SevenNet-0 (machine-learned potential) run on Nb6C5S [P-31m] finished: average volume per atom = 12.4 Å^3/atom
r2SCAN+rVV10 run on Ga1 Ti3 [Cmcm, No. 63] finished: average volume per atom = 16.0 Å^3/atom; vs experimental value: Ga1 Ti3 (P63/mmc): volume 16.54 Å³/atom (diffraction)
r2SCAN run on Ag1 Au3 In3 Sb2 [C222_1, No. 20] finished: average volume per atom = 24.0 Å^3/atom
PBEsol run on Ga1 In1 Lu4 N2 [P-6m2, No. 187] finished: average volume per atom = 18.2 Å^3/atom
PET-OMat-S (machine-learned potential) run on Co1 Ni2 Pt1 Si5 [Imm2, No. 44] finished: average volume per atom = 13.6 Å^3/atom
PET-MAD-S 1.6 (machine-learned potential) run on Pb1 Se1 Sn1 Te1 [P4mm, No. 99], +3% [001] uniaxial strain finished: average volume per atom = 32.3 Å^3/atom
PET-MAD-S 1.6 (machine-learned potential) run on Ge1 O6 Si1 Sn1 [P1, No. 1], +0.8% isotropic strain within the (010) plane finished: average volume per atom = 14.7 Å^3/atom
PBEsol run on Bi2 Ga3 P1 [P4/mmm, No. 123] finished: average volume per atom = 21.8 Å^3/atom
r2SCAN run on As1 Cu1 Np1 O1 [P4/nmm, No. 129] finished: average volume per atom = 15.7 Å^3/atom
PET-OMat-S (machine-learned potential) run on Hf3 Pt1 [Pm-3n, No. 223] finished: average volume per atom = 19.7 Å^3/atom
PBEsol run on CaMgAg2Au3 [C2] finished: average volume per atom = 19.0 Å^3/atom
GFN1-xTB (tight binding) run on lead telluride [Pm-3m, No. 221] finished: average volume per atom = 25.5 Å^3/atom; vs experimental value: PbTe (Fm-3m): volume 33.90 Å³/atom (diffraction)
rVV10 run on C8H10P2 [P2_1/c, No. 14] finished: average volume per atom = 10.8 Å^3/atom
r2SCAN run on C6 Ge2 Si3 Sn1 [P1, No. 1] finished: average volume per atom = 12.2 Å^3/atom
MACE-MPA-0 (machine-learned potential) run on Na1 Nb1 O6 Pb1 Sr1 [F-43m, No. 216] finished: average volume per atom = 14.4 Å^3/atom
HSE06 run on As1 Cl3 Hg3 [Pm, No. 6] finished: average volume per atom = 31.5 Å^3/atom
PET-OMat-S (machine-learned potential) run on AgCl3 [R-3m] finished: average volume per atom = 27.8 Å^3/atom
MACE-MPA-0 (machine-learned potential) run on CaMg3La2Ir4 [C222] finished: average volume per atom = 21.9 Å^3/atom
PET-OMat-S (machine-learned potential) run on lithium hydride [Fm-3m, No. 225] finished: average volume per atom = 8.0 Å^3/atom; vs experimental value: volume 8.45 Å³/atom (diffraction)
HSE06+D3 run on C6H8O4 [P1, No. 1], +1.2% isotropic strain within the (010) plane finished: average volume per atom = 8.8 Å^3/atom; vs experimental value: unstrained C6H8O4 (P1): volume 9.21 Å³/atom (293 K, diffraction)
BLYP run on tetragonal thallium monoselenide finished: average volume per atom = 34.4 Å^3/atom; vs experimental value: volume 28.02 Å³/atom (diffraction)
BLYP run on Ba2HfO4 [I4/mmm] finished: average volume per atom = 17.7 Å^3/atom
PBEsol run on O1 Y2 [I4_1/amd, No. 141] finished: average volume per atom = 19.4 Å^3/atom
LDA run on As1 Co1 Pd1 [F-43m, No. 216] finished: average volume per atom = 14.1 Å^3/atom
r2SCAN run on Cl5 Cs2 Tl1 [I4mm, No. 107], +1.5% [110] uniaxial strain finished: average volume per atom = 37.2 Å^3/atom; vs experimental value: unstrained Cl5 Cs2 Tl1 (Pnma): volume 32.49 Å³/atom (diffraction)
TM run on Mo2GaC MAX phase, +1.5% [11-20] uniaxial strain finished: average volume per atom = 13.2 Å^3/atom
r2SCAN+rVV10 run on carbon dioxide [P4_2/mnm, No. 136], under 4 GPa finished: average volume per atom = 11.0 Å^3/atom; vs experimental value: CO2 (Pa-3) at ambient pressure: volume 14.82 Å³/atom (150 K, diffraction)
rev-vdW-DF2 run on Fe1 I4 Li1 [P2/m, No. 10], magnetic moments reversed on every other (100) plane finished: average volume per atom = 30.8 Å^3/atom
r2SCAN run on Ba2 F6 Fe1 [I4/mmm, No. 139] finished: average volume per atom = 15.2 Å^3/atom
PBEsol run on Fe2 O9 Ru1 Sr3 [P-3m1, No. 164], +1% isotropic strain within the (11-20) plane finished: average volume per atom = 11.5 Å^3/atom
PET-OMat-S (machine-learned potential) run on Ti7Cu [I4/mmm] finished: average volume per atom = 16.5 Å^3/atom
HSE06 run on Ge4 Ni2 Pt1 [R-3m, No. 166], +1.2% isotropic strain within the (0001) plane finished: average volume per atom = 15.4 Å^3/atom